Simulation summary

1. cubic Cd₃MgSe₄ (P4̄3m): Boltzmann equation in r2SCAN+rVV10 ratio of coherence conductivity κc to total lattice thermal conductivity κL at 300 K (BTE with the r2SCAN functional) 3.39 %, lattice thermal conductivity anisotropy ratio κ_max/κ_min at 300 K (BTE, r2SCAN) 1.00, lattice thermal conductivity along the least conductive direction at 300 K (dispersion-corrected r2SCAN) 4.73 W/mK, mean relative phonon linewidth at 300 K (BTE, r2SCAN) 1.88 %, BTE-calculated mean phonon thermal conductivity κph at 300 K using the r²SCAN functional 4.73 W/mK
2. tetragonal molybdenum pentoxide (I4̄): hybrid DFT (HSE06) E_form -1.86 eV per atom
3. tetragonal BeCdN₄Si₂ (I4̄): DFT (r2SCAN) E_form -0.90 eV per atom
4. monoclinic CaNb₂O₂₁P₆ (C2/m): DFT (r2SCAN) calculated energy gap 2.98 eV
5. tetragonal AgCuGaInTe₄ (I4̄): Boltzmann equation in r2SCAN ratio of coherence conductivity κc to total lattice thermal conductivity κL at 300 K (BTE with the r2SCAN functional) 2.31 %, lattice thermal conductivity anisotropy ratio κ_max/κ_min at 300 K (BTE, r2SCAN) 1.07, lowest directional κL at 300 K (r2SCAN, phonon BTE) 3.47 W/mK, mean relative phonon linewidth at 300 K (BTE, r2SCAN) 2.11 %, BTE-calculated mean phonon thermal conductivity κph at 300 K using the r²SCAN functional 3.64 W/mK
6. NaZn(SO4)F (C2/c): strained cells' stresses (r2SCAN) longitudinal modulus CL as entered in AMSET 111 GPa
7. hexagonal HfN₂Ti (P6₃/mmc): DFT (r2SCAN) atomic volume 10.7 Å³ per atom
8. Zr2PdSb3 (P-4m2): rev-vdW-DF2 atomic volume 22.4 Å³ per atom
9. rhombohedral F₆GeNi(011̄2) slab (R3̄): r2SCAN+U IP 9.93 eV
10. BaMg2P2 (P-3m1): a model fitted to full electron-phonon transport (PBEsol, on bands fitted to HSE06's, with spin-orbit coupling) p-type PF_max (averaged over directions, model fitted to full electron-phonon matrix elements) 10 μW/(cm K²)
11. hexagonal cadmium selenide: AMSET without the carriers' screening of phonons (r2SCAN's bands fitted to HSE06's, with spin-orbit coupling) AMSET electron drift mobility at T = 600 K 162 cm2/V·s, n-type PF_max at 600 K calculated with AMSET 3.8 μW/(cm K²), AMSET thermopower at n = 10¹⁹ cm⁻³ and T = 600 K -141 uV/K, peak n-type ZT at 600 K with an assumed lattice thermal conductivity 0.19, electron mobility μe at 600 K along the second-highest-mobility axis (AMSET) 158 cm2/V·s, electron POP scattering rate at 600 K (undoped crystal) 80.0 per ps
12. hexagonal Hg₂O₈W₃ (P6₃mc): r2SCAN+U atomic volume 12.9 Å³ per atom
13. Mn4Fe2Ga3 (I4/mmm): DFT (r2SCAN) elastic shear modulus 37 GPa, elastic modulus (E) 98 GPa
14. tetragonal triiron boride (I4̄): DFT (r2SCAN) bulk modulus B 190 GPa
15. anti-Ruddlesden–Popper Bi₂Ca₄O: r2SCAN+rVV10 D_calc 5.40 g/cc, energy above the convex hull of competing phases -65 meV/atom, cohesion energy 4.16 eV per atom
16. tetragonal MgTe₄Zn₃ (I4̄2m): G0W0 with spin-orbit coupling calculated energy gap 2.57 eV; vs measured: MgTe4Zn3 (alloy, F-43m): band gap 2.4 eV (UV-vis-NIR transmittance)